rutile (titania), +1.5% biaxial strain in the (001) plane by DFT (PBE) (remark: without LO-TO splitting) -> highest-frequency Γ mode without LO–TO splitting 744 cm^-1 [measured: unstrained TiO2 (rutile, P42/mnm): highest zone-centre phonon 826 cm⁻¹ (Raman)]
cubic thallous chloride (F-43m) by DFT (PBE) (remark: without LO-TO splitting) -> highest-frequency Γ mode without LO–TO splitting 97 cm^-1 [measured: TlCl (Pm-3m): zone-centre TO phonon 63.71 cm⁻¹]
rhombohedral ordered Cs$_{0.5}$Na$_{0.5}$PbF$_{3}$ (R3) by SevenNet-0 (machine-learned potential) (remark: without LO-TO splitting) -> highest-frequency Γ mode without LO–TO splitting 350 cm^-1
trigonal silver cerium arsenide (Ag$_{2}$CeAs$_{2}$) (P-3m1) by DFT (PBE) (remark: without LO-TO splitting) -> highest-frequency Γ mode without LO–TO splitting 166 cm^-1
NiAl2 (P-3m1), -2.4% uniaxial strain along [0001], other dimensions held by PET-MAD-S 1.6 (machine-learned potential) (remark: without LO-TO splitting) -> highest-frequency Γ mode without LO–TO splitting 400 cm^-1
trigonal GaBNAs (P3m1), on the lattice of GaBNP by DFT (PBEsol) (remark: without LO-TO splitting) -> highest-frequency Γ mode without LO–TO splitting 957 cm^-1
trigonal ordered Sn$_{0.375}$Si$_{0.125}$Ge$_{0.5}$ (P3m1), -1.5% biaxial strain in the (11-20) plane by GFN1-xTB (tight binding) (remark: without LO-TO splitting) -> highest-frequency Γ mode without LO–TO splitting 299 cm^-1
cubic AgSn intermetallic (Pm-3m), on the lattice of AgPb by MACE-MPA-0 (machine-learned potential) (remark: without LO-TO splitting) -> highest-frequency Γ mode without LO–TO splitting 53 cm^-1
hexagonal LaCu$_{2}$ intermetallic (P6/mmm) by DFT (PBEsol) (remark: without LO-TO splitting) -> highest-frequency Γ mode without LO–TO splitting 193 cm^-1
TiSnS4 (P-3m1), -0.8% biaxial strain in the (0001) plane by PBE+D3(BJ) (remark: without LO-TO splitting) -> highest-frequency Γ mode without LO–TO splitting 378 cm^-1
gallium monosulfide, isolated sheet by MACE-MPA-0 (machine-learned potential) (remark: without LO-TO splitting) -> highest-frequency Γ mode without LO–TO splitting 327 cm^-1
rhombohedral NbSiGeC (R3m) by PET-OMAD-S (machine-learned potential) (remark: without LO-TO splitting) -> highest-frequency Γ mode without LO–TO splitting 663 cm^-1
cubic lead tantalum tin oxide (Pb$_{2}$TaSnO$_{6}$) (Fm-3m) by MACE-MPA-0 (machine-learned potential) (remark: without LO-TO splitting) -> highest-frequency Γ mode without LO–TO splitting 534 cm^-1
AgAl (P-6m2), +2.4% uniaxial strain along [0001], other dimensions held by SevenNet-0 (machine-learned potential) (remark: without LO-TO splitting) -> highest-frequency Γ mode without LO–TO splitting 217 cm^-1
orthorhombic ordered Ge$_{0.7}$Si$_{0.3}$ (Imm2) by SevenNet-l3i5 (machine-learned potential) (remark: without LO-TO splitting) -> highest-frequency Γ mode without LO–TO splitting 351 cm^-1
chalcopyrite copper gallium selenide (I-42d), -0.5% uniaxial strain along [110] by DFT (PBEsol) (remark: without LO-TO splitting) -> highest-frequency Γ mode without LO–TO splitting 245 cm^-1 [measured: unstrained CuGaSe2 (I-42d): highest zone-centre phonon 257 cm⁻¹ (polarised infrared reflectivity)]
rutile SnO2 (P42/mnm), +2.4% shear strain between [001] and [100] by DFT-LDA (remark: without LO-TO splitting) -> highest-frequency Γ mode without LO–TO splitting 749 cm^-1 [measured: unstrained SnO2 (rutile, P42/mnm): highest zone-centre phonon 779.2 cm⁻¹ (powder, Raman)]
tetragonal ordered Mg$_{0.5}$Zn$_{0.5}$Te (P-4m2) by DFT (PBEsol) (remark: without LO-TO splitting) -> highest-frequency Γ mode without LO–TO splitting 275 cm^-1
orthorhombic ordered In$_{0.5}$Ga$_{0.5}$P$_{0.5}$Sb$_{0.5}$ (Pmm2), -0.8% biaxial strain in the (001) plane by DFT (PBE) (remark: without LO-TO splitting) -> highest-frequency Γ mode without LO–TO splitting 292 cm^-1
orthorhombic ordered Ca$_{0.5}$Sr$_{0.5}$ZrO$_{3}$ (Pmm2) by MACE-MPA-0 (machine-learned potential) (remark: without LO-TO splitting) -> highest-frequency Γ mode without LO–TO splitting 752 cm^-1
LaAgO2 (R-3m), -2% uniaxial strain along [0001] by DFT-LDA (remark: without LO-TO splitting) -> highest-frequency Γ mode without LO–TO splitting 620 cm^-1
tetragonal ordered In$_{0.5}$Ga$_{0.5}$Se$_{0.5}$Te$_{0.5}$ (P4/mmm) by PET-OMAD-S (machine-learned potential) (remark: without LO-TO splitting) -> highest-frequency Γ mode without LO–TO splitting 170 cm^-1
matlockite (PbFCl), -1.5% biaxial strain in the (001) plane by CHGNet 0.3.0 (machine-learned potential) (remark: without LO-TO splitting) -> highest-frequency Γ mode without LO–TO splitting 325 cm^-1
marcasite iron ditelluride, -1% uniaxial strain along [010] by PET-OMat-S (machine-learned potential) (remark: without LO-TO splitting) -> highest-frequency Γ mode without LO–TO splitting 264 cm^-1
tetragonal Li$_{2}$PbIn intermetallic (P4/mmm) by DFT (PBE) (remark: without LO-TO splitting) -> highest-frequency Γ mode without LO–TO splitting 280 cm^-1
trigonal TiAsCl (P3m1), +1% biaxial strain in the (0001) plane by optB88-vdW (remark: without LO-TO splitting) -> highest-frequency Γ mode without LO–TO splitting 311 cm^-1
TaSTe, isolated sheet, +2% biaxial strain in its plane by DFT (PBE) (remark: without LO-TO splitting) -> highest-frequency Γ mode without LO–TO splitting 307 cm^-1
rhombohedral ordered Ge$_{0.9}$Si$_{0.1}$ (R3m) by Tersoff (force field) (remark: without LO-TO splitting) -> highest-frequency Γ mode without LO–TO splitting 424 cm^-1
orthorhombic CrGa$_{4}$ intermetallic (Immm) by MACE-MPA-0 (machine-learned potential) (remark: not the ground state; without LO-TO splitting) -> highest-frequency Γ mode without LO–TO splitting 241 cm^-1
orthorhombic Cu$_{5}$CoSn$_{2}$ intermetallic (Pmm2) by MACE-MPA-0 (machine-learned potential) (remark: without LO-TO splitting) -> highest-frequency Γ mode without LO–TO splitting 209 cm^-1
rhombohedral sodium lutetium selenide (NaLuSe$_{2}$) (R-3m) by DFT (r2SCAN) (remark: without LO-TO splitting) -> highest-frequency Γ mode without LO–TO splitting 190 cm^-1
rhombohedral titanium ruthenium iron oxide (Ti$_{2}$RuFeO$_{6}$) (R3) by PET-OMat-S (machine-learned potential) (remark: without LO-TO splitting) -> highest-frequency Γ mode without LO–TO splitting 632 cm^-1